First-principles data

Compound; Symmetry; Case; Method; Remark; Result; measured
Nb2O5; C2; -; r2SCAN+rVV10; -; magnetic moment per atom 0.00 Bohr magnetons per atom; -
Mg6GeN2S; P4/mmm, No. 123; -; HSE06; -; calculated bandgap energy 0.46 eV; -
GaNbTe; P4/nmm, No. 129; -; r2SCAN; -; mean atomic volume 21.6 Å3/atom; -
Al4SiTe4; I-4, No. 82; -; PBE; -; formation energy per atom -0.34 eV/atom; -
Ca2Pt2Al; C2/c, No. 15; -; r2SCAN; -; magnetic moment per atom 0.00 Bohr magnetons per atom; -
Na2CeSe3; Cmmm; -; r2SCAN, of the electrons alone; -; "birefringence Δn 0.610; n 2.593"; -
Sc2MgRu; Fm-3m; -; r2SCAN; -; formation energy per atom -0.30 eV/atom; -
CsBa2SnS4Cl; P21/c; -; r2SCAN+rVV10; without LO-TO splitting; ω_max(Γ) 385 cm-1; -
TlGaCl4 (thallium(I) tetrachlorogallate); I4_1/a, No. 88; -; PBEsol, harmonic; -; "lowest zone-centre optic phonon wavenumber calculated with PBEsol (negative when imaginary) 25 cm-1; highest Γ-point phonon frequency without LO-TO splitting (PBEsol) 349 cm-1; PBEsol-calculated frequency of the lowest-lying cell-doubling phonon (negative for an unstable mode) 16 cm-1; most negative phonon frequency (PBEsol, 0 if no imaginary modes) 0 cm-1; maximum phonon frequency (PBEsol) 379 cm-1; PBEsol mean phonon frequency ⟨ω⟩ 138 cm-1"; -
Na2Li2CaP2; R-3m, No. 166; -; r2SCAN+rVV10; -; "mass density 1.99 g/cm³; atomisation energy per atom 2.94 eV/atom"; -
SbOF3; Cmc21; -; r2SCAN+rVV10; -; mean atomic volume 12.9 Å3/atom; -
BiCdAsBr2; P3m1; -; rev-vdW-DF2; -; mean atomic volume 30.7 Å3/atom; -
Pt7Ga; Fm-3m; -; r2SCAN; -; mean atomic volume 15.3 Å3/atom; -
BeTi3N4; R3m, No. 160; -; the learned potential PET-MAD, at its own relaxed structure and not DFT's; -; "volume after relaxation with a machine learning potential 9.20 Å3/atom; formation energy from a machine learning potential at its own optimized geometries -1.700 eV/atom; energy relative to competing phases from a machine-learning potential at its own optimized geometries 26 meV atom⁻¹"; -
shandite-type Ni3In2Se2; -; -; r2SCAN; -; magnetic moment per atom 0.00 Bohr magnetons per atom; -
RbPtTl4Se2; P4/mmm, No. 123; -; PBEsol; -; "mass density 8.84 g/cm³; density of states at the Fermi level 0.37 per eV per atom"; -
NiPdInSb; P3m1, No. 156; -; r2SCAN; -; mean atomic volume 18.6 Å3/atom; -
Sc(CO3)F; Pmma, No. 51; -; an optimally tuned hybrid (PBE-based); -; "calculated smallest vertical gap minus fundamental gap at the optimally tuned hybrid level 0.18 eV; tuned short-range Fock exchange fraction α 36.1 %; WF spread Ω for the orbital used to tune the hybrid 0.87 Å²"; -
SrPdN; P63/mmc; -; r2SCAN; -; "mass density 6.83 g/cm³; density of states at the Fermi level 0.282 per eV per atom"; -
K4HgP2; R-3m, No. 166; -; r2SCAN+rVV10; -; "mass density 2.84 g/cm³; signed distance to the hull of all other phases (positive above) -51 meV atom⁻¹; atomisation energy per atom 2.13 eV/atom"; -
Nb2BN; Cmcm, No. 63; -; r2SCAN+rVV10; -; "mass density 7.95 g/cm³; signed distance to the hull of all other phases (positive above) 29 meV atom⁻¹; atomisation energy per atom 7.24 eV/atom; density of states at the Fermi level 0.25 per eV per atom"; density = 7.85 g/cm³ (orthorhombic, powder, X-ray density, nitrogen-deficient Nb2BN(1-x), X-ray diffraction)
BaP4S; P21/m; -; r2SCAN; -; magnetic moment per atom 0.00 Bohr magnetons per atom; -
Ca2ReOs3; P6_3/mmc, No. 194; -; r2SCAN; -; "mass density 12.97 g/cm³; atomisation energy per atom 5.93 eV/atom; density of states at the Fermi level 0.876 per eV per atom"; -
MgZrNi2Bi2; Pmn21; -; r2SCAN+rVV10; -; "mass density 9.08 g/cm³; signed distance to the hull of all other phases (positive above) 17 meV atom⁻¹; atomisation energy per atom 4.19 eV/atom; density of states at the Fermi level 0.00 per eV per atom"; -
α-caesium tetraiodocadmate; P2_1/m, No. 11; -; r2SCAN+rVV10; -; mean atomic volume 47.4 Å3/atom; volume = 48.66 Å³/atom (295 K, diffraction)
tetragonal perovskite rubidium calcium trifluoride; -; -; r2SCAN; -; mean atomic volume 17.5 Å3/atom; RbCaF3 (Pm-3m): volume = 17.56 Å³/atom (diffraction)
Hg3ZrSe2Br6; C2/c, No. 15; -; r2SCAN+rVV10; -; calculated Kane energy parameter of the lowest vertical band-to-band transition 0.17 eV; -
K2MgCl4; I4/mmm, No. 139; -; r2SCAN; -; r2SCAN high-frequency relative permittivity 2.44; -
HgI4; P-4m2, No. 115; -; r2SCAN; -; formation energy per atom -0.15 eV/atom; -
alpha-beryllium monoxide; -; temperature: 300, bands: hse06, carriers: holes, doping: 19; strained cells' stresses (r2SCAN); -; longitudinal modulus used as AMSET input 448 GPa; -
Ta2Se; P4/nmm, No. 129; -; optB86b-vdW; -; formation energy per atom -0.46 eV/atom; -
Na3Dy(BO3)2; P2_12_12_1, No. 19; -; r2SCAN; 4f levels left out; calculated bandgap energy 4.19 eV; -